Calculated properties

With our DFT code (PBEsol), we obtain for HfO2: polar orthorhombic HfO2 with 2 Si and 2 H added, and 2 Hf removed, structure a7e89c an energy relative to the starting structure of -2.37 eV.
With r2SCAN meta-GGA, we obtain for RaPaN2(0001) surface (R-3m) a surface energy σ of 0.53 J/m2.
With r2SCAN+rVV10, we obtain for Cs2CaMgCl6 (Fm-3m) a calculated density of 3.22 g/cm3, a decomposition energy (negative if stable) of -2 meV/atom and a cohesive energy of 3.87 eV/atom.
Calculations on Tm5Pd2Tl (P4/mmm) with r2SCAN meta-GGA yield a volume of 24.2 Å³ per atom.
Calculations on KTlCo2O4 (I-4) with r2SCAN+U yield a calculated density of 5.77 g/cm3.
Calculations on BaMg(CO3)2 (R-3c) with HSE06+D3 yield a calculated E_g^dir of 6.36 eV, a calculated density of 3.90 g/cm3 and a decomposition energy (negative if stable) of 0 meV/atom. Measurements on BaMg(CO3)2 (norsethite) find a density of 3.84 g/cm³.
Calculations on Zr2Ga (I4/mcm) with r2SCAN meta-GGA yield a bulk elastic modulus of 112 GPa.
With r2SCAN+rVV10, we obtain for antiperovskite La3SnC a volume of 28.1 Å³ per atom.
Calculations on YbNi4As2 (P4_2/mnm) with r2SCAN meta-GGA yield a formation energy from the elements of -0.60 eV/atom.
With r2SCAN+rVV10, we obtain for KHF2 (potassium hydrogen difluoride) (Pa-3) a formation energy from the elements of -2.44 eV/atom. As measured, KHF2 (I4/mcm) has a formation enthalpy of -927.8 kJ/mol (298.15 K, evaluated thermochemical table).
Calculations on LiTe2O4Cl (P4/mmm) with r2SCAN+rVV10 yield a formation energy from the elements of -1.29 eV/atom.
Calculations on TiCoCuSn(210) surface (F-43m) with r2SCAN meta-GGA (remark: may be polar) yield a surface energy σ of 1.69 J/m2.
With r2SCAN meta-GGA, we obtain for Mg3Pd (P6_3/mmc) a calculated density of 3.84 g/cm3, a decomposition energy (negative if stable) of 26 meV/atom, a cohesive energy of 2.70 eV/atom and a N(E_F) of 0.46 per eV per atom.
With r2SCAN+rVV10, we obtain for Sr3Sn4Se7 (Imm2) a formation energy from the elements of -1.26 eV/atom.
With r2SCAN meta-GGA, we obtain for the (111) surface of LiYPtSn (F-43m) (remark: may be polar) a surface energy σ of 1.23 J/m2.
With our DFT code (r2SCAN), we obtain for diamond (C) containing 10^17.4 B atoms/cm³ after growth at 830 °C (remark: in holes, at the solubility limit) a log10 of the doping limit in cm⁻³ of 17.19.
Calculations on Na2ZnS2 (Ibam) with r2SCAN+rVV10 yield a formation energy from the elements of -1.18 eV/atom.
With HSE06 hybrid DFT, we obtain for InSnF3 (P-3) a calculated E_g^dir of 3.37 eV.
With r2SCAN+rVV10, we obtain for Na2Zr4Au3(001) surface (I4/mmm) a surface energy σ of 0.40 J/m2.
Calculations on Sr2NiO3 (Immm) with r2SCAN+U yield a volume of 14.1 Å³ per atom.
Calculations on SmOsSi3 (I4mm) with r2SCAN meta-GGA yield a volume of 17.6 Å³ per atom.
Calculations on Th3O4NF (Imm2) with HSE06 hybrid DFT yield a calculated E_g^dir of 4.92 eV, a calculated density of 9.89 g/cm3 and a decomposition energy (negative if stable) of 21 meV/atom.
Calculations on Pr4Ir6Ge10H (P1) (no spin) with r2SCAN meta-GGA yield a volume of 17.9 Å³ per atom.
With DFT (PBEsol), we obtain for YPt2Sn (P6_3/mmc) a net spin moment of 0.00 μB per atom.
Calculations on the C impurity in Al36Ga12N48 strained by −2% with HSE (32% exact exchange) yield an energy referenced to the fully relaxed bulk binaries of 50 meV per cation.
Calculations on CuInSe2 with Mg impurities at 10^19 cm⁻³, obtained under growth conditions of T = 850 °C, anion share 1 and Cu share 1 with VASP (PBEsol with hybrid band edges) yield a log₁₀ of the hole density in cm⁻³ of 17.72, an E_A − E_V of 0.0386 eV and a dopant chemical potential relative to saturation of -0.587 eV.
With PET-MAD, on a structure that it relaxed and DFT didn't, we obtain for VNiP(210) surface (Pnma) an adsorption energy of atomic carbon with the structure optimized and evaluated by a machine-learning potential of 2.53 eV, an adsorption energy of atomic oxygen with the structure optimized and evaluated by a machine-learning potential of -0.93 eV and a MLIP adsorption energy difference (C minus O) at MLIP-optimized geometries of 3.46 eV.
Calculations on the (001) surface of MgCoGe (P4/nmm) with RPBE yield a DFT (RPBE) adsorption energy for H* of 0.25 eV, a DFT (RPBE) adsorption energy for N* of 0.55 eV and a DFT-RPBE ΔΔE_ads(H − N) of -0.30 eV.
With r2SCAN+rVV10, we obtain for Li2PdO3 (C2/m) a volume of 8.9 Å³ per atom.
With r2SCAN meta-GGA, we obtain for NaH (Fm-3m) a volume of 13.8 Å³ per atom. As measured, NaH (Fm-3m) has a volume of 14.53 Å³/atom (diffraction).
Calculations on LaAl3Ge(103) surface (P4/mmm) with DFT (PBE) yield a WF of 3.81 eV.
With r2SCAN+rVV10 (on a learned potential's structures, which DFT didn't relax again where its forces were small, with any size correction from that potential's own relaxations), we obtain for Ag4IBr3 (Pm-3m) (ion: Ag, by: vacancy, directions: 3) an E_m (Ag vacancy, 3D) of 0.20 eV.